ordered Cs0.75K0.25HO (P1, #1) was studied in GW (G0W0 from r2SCAN), where its theoretical minimum direct energy gap equals 6.096 eV.
ZrSi2C3 (Imm2, #44) (-3% uniaxial strain along [010]) was studied in hybrid DFT (HSE06), where its theoretical minimum direct energy gap equals 1.260 eV, its total energy per atom referenced to zero strain equals 7.513 meV atom⁻¹ and its stress along the uniaxial loading direction (positive for tension) equals -6.680 GPa.
Within evGW0@r2SCAN, RbNaZnO2 (I4mm) is found to have a theoretical minimum direct energy gap of 4.115 eV.
Within DFT (r2SCAN), GaSc4YN6 (P-3m1, #164) (on the lattice of YSc4InN6) is found to have a theoretical minimum direct energy gap of 1.560 eV.
Within r2SCAN+D4+SOC, ordered Mg0.4Hg0.2Zn0.4Se (I-4m2, #119) (at 0.5 GPa) is found to have a theoretical minimum direct energy gap of 1.386 eV.
Within DFT (PBEsol), Cd3ZnSeTe3 (R3m) (-2.25% biaxial strain in the (10-10) plane, other dimensions held) is found to have a theoretical minimum direct energy gap of 0.427 eV.
AlGaInAs3 (Cm, #8) was studied in DFT-LDA, where its theoretical minimum direct energy gap equals 0.536 eV.
ordered Cd0.8Mg0.2S0.8Se0.2 (R3m, #160) (+2.4% biaxial strain in the (11-20) plane) was studied in hybrid DFT (HSE06), where its theoretical minimum direct energy gap equals 1.598 eV.
ordered In0.75Al0.25Sb0.5As0.5 (C2, #5) was studied in DFT (r2SCAN), where its theoretical minimum direct energy gap equals 0.495 eV.
Within AM05, CuLaO2 (P6_3/mmc, #194) (+0.5% biaxial strain in the (0001) plane) is found to have a theoretical minimum direct energy gap of 2.532 eV.
Within hybrid DFT (HSE06), LaBaNO (R3m, #160) is found to have a theoretical minimum direct energy gap of 1.947 eV.
Within rVV10, P (R-3m, #166) (at 4 GPa) is found to have a theoretical minimum direct energy gap of 1.680 eV. Experiment gives P (orthorhombic black phosphorus (A17), Cmce) at ambient pressure a band gap of 0.35 eV.
Within hybrid DFT (HSE06), NbLaSr2O6 (Fm-3m, #225) is found to have a theoretical minimum direct energy gap of 4.591 eV and an E − E(R-3) of 115.9 meV atom⁻¹.
Within vdW-DF, In4CdP4Se (R3m, #160) (+3.6% shear strain between [1-100] and [11-20]) (remark: doubtful: the gap is so narrow that the bands may be crossed or inverted) is found to have a theoretical minimum direct energy gap of 0.079 eV.
Al2Ga3P4N (R3m, #160) was studied in hybrid DFT (HSE06), where its theoretical minimum direct energy gap equals 0.328 eV and its orientationally averaged effective hole mass (harmonic average) equals 0.286 m_0.
Within DD-r2SCANH, Sr2CdAsSb (Cmc21) (+0.5% biaxial strain in the (010) plane) is found to have a theoretical minimum direct energy gap of 1.167 eV.
Within DFT (r2SCAN), Cd3PbSe3Te (Pmm2, #25) (+3% biaxial strain in the (010) plane) is found to have a theoretical minimum direct energy gap of 1.920 eV.
Within B1WC, TiZnLa2O6 (R-3, #148) is found to have a theoretical minimum direct energy gap of 4.659 eV. Measurements on TiZnLa2O6 (P21/c) find a band gap of 3.9 eV (powder, diffuse reflectance).
Within TPSS, SnHf3S8 (P2, #3) is found to have a theoretical minimum direct energy gap of 0.655 eV.
SnHgAg2S4 (I-42m, #121) (-0.5% uniaxial strain along [001]) was studied in HISS, where its theoretical minimum direct energy gap equals 1.537 eV, its total energy per atom referenced to zero strain equals 0.062 meV atom⁻¹ and its stress along the uniaxial loading direction (positive for tension) equals -0.161 GPa. When unstrained SnHgAg2S4 (wurtzite-stannite, Pmn21) is measured, the band gap is 1.32 eV.
Ga3B2Sb5 (Imm2, #44) was studied in hybrid DFT (HSE06), where its theoretical minimum direct energy gap equals 0.762 eV.
Within DFT (r2SCAN), ZrLi2RbKTe4 (P2, #3) is found to have a theoretical minimum direct energy gap of 1.885 eV.
wurtzite-derived Zn2PN3 (+2% uniaxial strain along [100], other dimensions held) was studied in hybrid DFT (HSE06), where its theoretical minimum direct energy gap equals 4.853 eV.
SrGaAlTe4 (P4/nbm) (on the lattice of BaGaAlTe4) was studied in DD-r2SCANH+SOC, where its theoretical minimum direct energy gap equals 1.883 eV.
B8 MgO was studied in vdW-DF-C09, where its theoretical minimum direct energy gap equals 4.127 eV. When MgO (Fm-3m) is measured, the band gap is 7.8 eV (direct).
AlGa2Sb3 (I-4m2, #119) was studied in DFT (PBEsol), where its theoretical minimum direct energy gap equals 0.365 eV.
ordered Sc2Se0.5Te2.5 (R-3m, #166) was studied in rVV10, where its theoretical minimum direct energy gap equals 0.836 eV.
Within SOGGA, Sc3AlN4 (C2/m) (remark: doubtful: the gap is so narrow that the bands may be crossed or inverted) is found to have a theoretical minimum direct energy gap of 1.227 eV.
ordered Ge0.625Si0.375 (Cm, #8) (+1% biaxial strain in the (010) plane) was studied in B3LYP+SOC, where its theoretical minimum direct energy gap equals 1.338 eV, its total energy per atom referenced to zero strain equals 2.444 meV atom⁻¹ and its average in-plane stress (σxx + σyy)/2 (tensile > 0) equals 1.704 GPa.
Within hybrid DFT (HSE06), ordered Mg0.25Zn0.75O (P-43m, #215) is found to have a theoretical minimum direct energy gap of 3.044 eV. In experiments on Mg0.25Zn0.75O (alloy, wurtzite, P63mc), the band gap is 3.8 eV (film, 300 K, optical absorption).
Within r2SCANh, GaAgSe2 (P-4m2, #115) is found to have a theoretical minimum direct energy gap of 0.913 eV. Measurements on GaAgSe2 (I-42d) find a band gap of 1.8 eV.
Within DFT (PBEsol), HgZnS2 (P3m1) is found to have a theoretical minimum direct energy gap of 0.386 eV.